Computed values

When CaCu2Si2 (I4/mmm, no. 139) is calculated with DFT-PBEsol, the resistivity from phonons at 300 K (in the basal plane) is 9.629 μΩ cm, the resistivity from phonons at 300 K (along c) is 6.701 μΩ cm, the electron-phonon coupling constant λ is 0.261 and the electrons' mean free path at 300 K is 14.87 nm. Measurements on Ti2AlC (P63/mmc) find a resistivity of 39 μΩ cm (300 K) and a resistivity of 23 μΩ cm (300 K). When Ti2AlC MAX phase is calculated with DFT-PBEsol, the resistivity from phonons at 300 K (in the basal plane) is 8.457 μΩ cm, the resistivity from phonons at 300 K (along c) is 33.58 μΩ cm, the electron-phonon coupling constant λ is 0.153 and the electrons' mean free path at 300 K is 15.86 nm. As measured, unstrained Ti2InC (P63/mmc) has a resistivity of 20 μΩ cm (polycrystal, 295 K) and a resistivity of 20 μΩ cm (300 K). When Ti2InC (P6_3/mmc, no. 194) (+2% (0001) biaxial strain, out-of-plane dimension fixed) is calculated with DFT-PBEsol, the resistivity from phonons at 300 K (in the basal plane) is 9.518 μΩ cm, the resistivity from phonons at 300 K (along c) is 44.46 μΩ cm, the electron-phonon coupling constant λ is 0.135 and the electrons' mean free path at 300 K is 17.71 nm. Experiment gives Sn (I41/amd) at ambient pressure an electron–phonon coupling constant of 0.72 (inversion of superconducting tunnelling spectra). Experiment gives Sn (tetragonal, I41/amd) at ambient pressure a resistivity of 9.9 μΩ cm (single crystal, in the basal plane, 293 K) and a resistivity of 13.13 μΩ cm (single crystal, along c, 273 K). We ran DFT-PBEsol on white tin (Sn) (4 GPa) and found that its resistivity from phonons at 300 K (in the basal plane) is 6.476 μΩ cm, its resistivity from phonons at 300 K (along c) is 9.921 μΩ cm, its electron-phonon coupling constant λ is 0.622 and its electrons' mean free path at 300 K is 12.07 nm. As measured, TaAs (I41md) has a resistivity of 35 μΩ cm (single crystal, 300 K). We ran DFT (r2SCAN) on TaAs (P-6m2, no. 187) (remark: doubtful) and found that its resistivity from phonons at 300 K (in the basal plane) is 36.78 μΩ cm, its resistivity from phonons at 300 K (along c) is 13.92 μΩ cm, its electron-phonon coupling constant λ is 0.069 and its electrons' mean free path at 300 K is 27.73 nm. When HfMoC (P3m1, no. 156) is calculated with DFT (r2SCAN) (remark: doubtful), the resistivity from phonons at 300 K (in the basal plane) is 122.1 μΩ cm, the resistivity from phonons at 300 K (along c) is 167.9 μΩ cm, the electron-phonon coupling constant λ is 0.462 and the electrons' mean free path at 300 K is 2.741 nm. When TaTiC2 (P4/mmm, no. 123) is calculated with DFT (r2SCAN), the resistivity from phonons at 300 K (in the basal plane) is 15.59 μΩ cm, the resistivity from phonons at 300 K (along c) is 14.68 μΩ cm, the electron-phonon coupling constant λ is 0.528 and the electrons' mean free path at 300 K is 6.431 nm. When LuAu2 (I4/mmm, no. 139) is calculated with DFT (r2SCAN), the resistivity from phonons at 300 K (in the basal plane) is 8.966 μΩ cm, the resistivity from phonons at 300 K (along c) is 7.190 μΩ cm, the electron-phonon coupling constant λ is 0.184 and the electrons' mean free path at 300 K is 19.80 nm. We ran DFT-PBEsol on Ti2InB (P6_3/mmc, no. 194) (using the Ti2InC cell parameters) and found that its resistivity from phonons at 300 K (in the basal plane) is 14.48 μΩ cm, its resistivity from phonons at 300 K (along c) is 70.05 μΩ cm, its electron-phonon coupling constant λ is 0.335 and its electrons' mean free path at 300 K is 6.311 nm. In the lab, TiH2 (Fm-3m) shows a resistivity of 71 μΩ cm (polycrystal, 298 K, AC impedance at 10 Hz). We ran DFT (r2SCAN) on epsilon-TiH2 (I4/mmm, no. 139) and found that its resistivity from phonons at 300 K (in the basal plane) is 23.13 μΩ cm, its resistivity from phonons at 300 K (along c) is 21.54 μΩ cm, its electron-phonon coupling constant λ is 0.243 and its electrons' mean free path at 300 K is 7.793 nm. Measurements on unstrained Ti2CGe (211 MAX phase, P63/mmc) find a resistivity of 30 μΩ cm (300 K). We ran DFT-PBEsol on MAX-phase Ti2CGe (+3% (0001) biaxial strain, out-of-plane dimension fixed) and found that its resistivity from phonons at 300 K (in the basal plane) is 17.84 μΩ cm, its resistivity from phonons at 300 K (along c) is 28.16 μΩ cm, its electron-phonon coupling constant λ is 0.373 and its electrons' mean free path at 300 K is 6.943 nm. Experiment gives unstrained Ag (Fm-3m) a resistivity of 1.61 μΩ cm (298 K, high purity), a resistivity of 1.6 μΩ cm (bulk) and an electron–phonon coupling constant of 0.1 (empirical, from tunnelling, Tc and specific heat). We ran DFT-PBEsol on Ag (Fm-3m) (+1.5% biaxial strain in the (001) plane) and found that its resistivity from phonons at 300 K (in the basal plane) is 1.694 μΩ cm, its resistivity from phonons at 300 K (along c) is 1.693 μΩ cm, its electron-phonon coupling constant λ is 0.126 and its electrons' mean free path at 300 K is 51.17 nm. When IrRhAl2 (P4/mmm, no. 123) ((1+1) SL) is calculated with DFT (r2SCAN), the resistivity from phonons at 300 K (in the basal plane) is 5.434 μΩ cm, the resistivity from phonons at 300 K (along c) is 5.739 μΩ cm, the electron-phonon coupling constant λ is 0.165 and the electrons' mean free path at 300 K is 59.88 nm. Experiment gives unstrained WC (P-6m2) a resistivity of 20 μΩ cm (298 K). Experiment gives unstrained WC (hexagonal, P-6m2) a resistivity of 20 μΩ cm (293 K). We ran DFT (r2SCAN) on α-WC (+2.4% strain along [0001], no Poisson relaxation) and found that its resistivity from phonons at 300 K (in the basal plane) is 16.64 μΩ cm, its resistivity from phonons at 300 K (along c) is 10.41 μΩ cm, its electron-phonon coupling constant λ is 0.134 and its electrons' mean free path at 300 K is 26.47 nm. In experiments on unstrained Mg (P63/mmc), the resistivity is 3.94 μΩ cm (single crystal, along c, 300 K) and the electron–phonon coupling constant is 0.35 (recommended thermodynamic lambda). In experiments on unstrained Mg (hcp, P63/mmc), the resistivity is 4.48 μΩ cm (in the basal plane, 298 K). When hcp Mg (P63/mmc) (-3% biaxial strain in the (0001) plane) is calculated with DFT-PBEsol, the resistivity from phonons at 300 K (in the basal plane) is 4.064 μΩ cm, the resistivity from phonons at 300 K (along c) is 2.851 μΩ cm, the electron-phonon coupling constant λ is 0.224 and the electrons' mean free path at 300 K is 28.07 nm. In the lab, MoC (hexagonal) shows a resistivity of 50 μΩ cm. In the lab, MoC (phase not stated) shows an electron–phonon coupling constant of 0.67. When γ-MoC (P-6m2, no. 187) is calculated with DFT-PBEsol, the resistivity from phonons at 300 K (in the basal plane) is 7.229 μΩ cm, the resistivity from phonons at 300 K (along c) is 8.676 μΩ cm, the electron-phonon coupling constant λ is 0.174 and the electrons' mean free path at 300 K is 23.25 nm. When unstrained RuAl (Pm-3m) is measured, the resistivity is 14.3 μΩ cm (polycrystal, 300 K, van der Pauw). When CsCl-type RuAl ((111) biaxial strain, ε = -0.75%) is calculated with DFT-PBEsol, the resistivity from phonons at 300 K (in the basal plane) is 6.476 μΩ cm, the resistivity from phonons at 300 K (along c) is 6.633 μΩ cm, the electron-phonon coupling constant λ is 0.364 and the electrons' mean free path at 300 K is 9.017 nm. In experiments on unstrained AuIn2 (Fm-3m), the resistivity is 6.3 μΩ cm (273 K). When fluorite-type AuIn2 ((001) biaxial strain, ε = -0.8%) is calculated with DFT-PBEsol, the resistivity from phonons at 300 K (in the basal plane) is 7.781 μΩ cm, the resistivity from phonons at 300 K (along c) is 7.437 μΩ cm, the electron-phonon coupling constant λ is 0.390 and the electrons' mean free path at 300 K is 15.51 nm. Measurements on unstrained NiAs (P63/mmc) find a resistivity of 34 μΩ cm (powder, 300 K, four-lead). Measurements on unstrained NiAs (niccolite, P63/mmc) find a resistivity of 200 μΩ cm (natural mineral sample). We ran DFT (r2SCAN) on nickeline (NiAs) ((0001) biaxial strain, ε = +1%) and found that its resistivity from phonons at 300 K (in the basal plane) is 15.15 μΩ cm, its resistivity from phonons at 300 K (along c) is 16.16 μΩ cm, its electron-phonon coupling constant λ is 0.506 and its electrons' mean free path at 300 K is 6.024 nm. We ran DFT-PBEsol on NiAs-type ScTe (P6_3/mmc, no. 194) and found that its resistivity from phonons at 300 K (in the basal plane) is 57.51 μΩ cm, its resistivity from phonons at 300 K (along c) is 35.95 μΩ cm, its electron-phonon coupling constant λ is 0.377 and its electrons' mean free path at 300 K is 4.043 nm. Measurements on Sc (P63/mmc) at ambient pressure find a resistivity of 70.9 μΩ cm (in the basal plane, 295 K, handbook value). Measurements on Sc (hcp, P63/mmc) at ambient pressure find a resistivity of 30 μΩ cm (along c, 298 K). We ran DFT-PBEsol on alpha-Sc (3 GPa) and found that its resistivity from phonons at 300 K (in the basal plane) is 60.45 μΩ cm, its resistivity from phonons at 300 K (along c) is 23.61 μΩ cm, its electron-phonon coupling constant λ is 0.530 and its electrons' mean free path at 300 K is 2.276 nm. When WMoCAl (P3m1, no. 156) (using the WMoCSi cell parameters) is calculated with DFT (r2SCAN), the resistivity from phonons at 300 K (in the basal plane) is 28.48 μΩ cm, the resistivity from phonons at 300 K (along c) is 62.85 μΩ cm, the electron-phonon coupling constant λ is 0.544 and the electrons' mean free path at 300 K is 3.672 nm. Experimentally, unstrained Ti2AlN (P63/mmc) has a resistivity of 39 μΩ cm (295 K) and a resistivity of 25 μΩ cm (300 K, residual resistivity ratio 8.6). We ran DFT-PBEsol on Ti2AlN (P6_3/mmc, no. 194) ((0001) biaxial strain, ε = +0.5%) and found that its resistivity from phonons at 300 K (in the basal plane) is 16.65 μΩ cm, its resistivity from phonons at 300 K (along c) is 22.17 μΩ cm, its electron-phonon coupling constant λ is 0.261 and its electrons' mean free path at 300 K is 8.606 nm. In experiments on unstrained Cu (Fm-3m), the resistivity is 1.724 μΩ cm (293 K, drawn), the resistivity is 1.72 μΩ cm (bulk) and the electron–phonon coupling constant is 0.08 (femtosecond pump-probe reflectivity). When Cu (+1% [111] uniaxial strain) is calculated with DFT (r2SCAN), the resistivity from phonons at 300 K (in the basal plane) is 1.712 μΩ cm, the resistivity from phonons at 300 K (along c) is 1.744 μΩ cm, the electron-phonon coupling constant λ is 0.126 and the electrons' mean free path at 300 K is 39.57 nm.